DFT results

Within HSE03, Heusler Pd₂ScSn (uniaxial strain ε = +2% along [001]) is found to have a calculated bandgap of 0.00 eV. When unstrained Pd2ScSn (Fm-3m) is measured, the band gap is 0 eV (a metal, no gap).